Within GAM, a (1 1 0)-oriented surface of N1 Sc2 Zn1 (Cmcm, No. 63) (film thickness 9.3 Å) is found to have a work function φ of 2.6 eV.

W on the Nb site (site 2 of 2) in N6 Nb3 Ta2 V1 (P-6m2, No. 187) (1-in-12 replacement) was studied in PBEsol, where its ΔE_sub equals 2.0 eV.

Cr4 Mo2 V3 (P-3m1, No. 164) was studied in MACE-MPA-0 (machine-learned potential), where its ΔE_f equals 0.0 eV atom⁻¹.

Sn on the P site in ordered In0.5Ga0.5P0.5Sb0.5 (P3m1, No. 156) (1-in-9 replacement) was studied in r2SCAN+rVV10, where its ΔE_sub equals 1.5 eV.

Se on the O site (site 1 of 4) in Ge1 O4 Sr2 (P2_1/c, No. 14) (1-in-16 replacement) was studied in r2SCAN, where its ΔE_sub equals 3.5 eV.

Within HSE06, Si on the As site (8-fold site) in As2 Cu1 Yb1 (P4/nmm, No. 129) (1-in-16 replacement) is found to have a density of states within about 0.4 eV of the Fermi energy of 0.483 states/eV per atom.

Within r2SCAN, a (1 1 0)-oriented surface of Ag1 Pd1 Zn2 (Fm-3m, No. 225) (film thickness 4.3 Å) is found to have a calculated band gap of 0.0 eV.

Within DD-RSH-CAM, SbSe2 (C2/m) is found to have a calculated largest E_g near the Fermi energy of 1.132 eV and a calculated HOMO-LUMO gap of 1.132 eV.

A neutral H vacancy in Ba1 Br2 H1 (P2/m, No. 10) (32-atom cell, μ_i = μ_i(pure element)) was studied in PBEsol+D3(BJ) (remark: doubtful: it includes the strain energy of another functional's geometry), where its ΔE_f equals 2.0 eV.

Within HSE06, Ga substituting for Ta in M-YTaO4 (C2/c) (1 in 4) is found to have a calculated largest E_g near the Fermi energy of 3.920 eV, a calculated HOMO-LUMO gap of 1.841 eV, a total spin moment m_s of the cell of 2 μB and a maximum atom-resolved spin moment of 0.758 μB. Measurements on undoped YTaO4 (C2/c) find a band gap of 5.0 eV (transmittance).

A (10-10)-oriented surface of Ge1 Pt2 Sr1 (P6_3/mmc, No. 194) (film thickness 3.8 Å) was studied in HSE06 (remark: doubtful), where its work function φ equals 4.6 eV.

Sn on the Ga site (site 2 of 7) in ordered In0.125Ga0.875P0.625As0.375 (Pm, No. 6) (1-in-28 replacement) was studied in PET-MAD-S 1.6 (machine-learned potential), where its ΔE_sub equals 1.0 eV.

A neutral Ti vacancy (site 4 of 4) in Ti3Ru2 (P4/mmm) (40-atom cell) was studied in HSE06, where its density of states within about 0.4 eV of the Fermi energy equals 0.340 states/eV per atom.

Within PBEsol, Hf substituting for Sn in LiNbO3-type ZnSnO3 (R3c) (1 in 8) is found to have a ΔE_sub of -5.2 eV.

Within r2SCAN, Ba8N4BrClI2 (P2/m) is found to have a ΔE_f of -1.5 eV atom⁻¹.

A (1 0 0)-oriented surface of Pt1 Si2 V2 (P4/mbm, No. 127) (film thickness 9.3 Å) was studied in vdW-DF3-opt2, where its density of states within about 0.2 eV of the Fermi energy equals 0.883 states/eV per atom.

A (11-20)-oriented surface of ordered Cd0.2Zn0.8Se0.2Te0.8 (R3m, No. 160) (film thickness 8.6 Å) was studied in r2SCAN, where its EA equals 3.5 eV.

Within Hartree-Fock, a neutral H vacancy (site 4 of 4) in H4 N2 Te1 Zn1 (P2_1, No. 4) (periodic cell with 32 atoms) (remark: doubtful: differences from other cells or methods may come from unequal k-meshes, smearings or other settings) is found to have a maximum atom-resolved spin moment of 0.327 μB.

Within DD-RSH-CAM, Al on the Zn site in Cs2 P2 Se6 Zn1 (P-1, No. 2) (1-in-4 replacement) is found to have a calculated HOMO-LUMO gap of 1.763 eV, a total spin moment m_s of the cell of 1 μB and a maximum atom-resolved spin moment of 0.250 μB.

Within SG4, a (11-20)-oriented surface of Hg1 S2 Zr1 (R-3m, No. 166) (film thickness 5.4 Å) is found to have an IP of 5.0 eV.

Zn on the In site in ordered AgInSe1.5Te0.5 (C2, No. 5) (1-in-8 replacement) was studied in r2SCAN+D3(BJ), where its ΔE_sub equals 0.7 eV.

A neutral Nb vacancy in Mo2 Nb1 V5 (I4/mmm, No. 139) (periodic cell with 32 atoms) was studied in HSE12, where its density of states within about 0.4 eV of the Fermi energy equals 0.858 states/eV per atom.

Within r2SCAN, Zr2AlSi2 (P-1) is found to have a lattice parameter a of 5.234 Å, a unit-cell edge length b of 5.326 Å and a c-axis lattice parameter of 7.253 Å.

Cu2 Se1 Te2 Ti1 (Cmc2_1, No. 36) was studied in PBEsol+DMFT, where its maximum dynamically screened moment of a d shell in the paramagnetic state equals 0.107 μB, its largest instantaneous d-shell magnetic moment equals 1.578 μB and its quasiparticle mass renormalization equals 1.103.